Computed values

formula; symmetry; case; method; result; measured
Kr (krypton); #229; at 4 GPa; HISS; theoretical smallest direct gap 9.610 eV; Kr (Fm-3m) at ambient pressure: band gap = 11.59 eV
Al₅BP₆; #12; -; AM05; density of states within about 0.4 eV of the Fermi level 0.223 states/eV per atom; -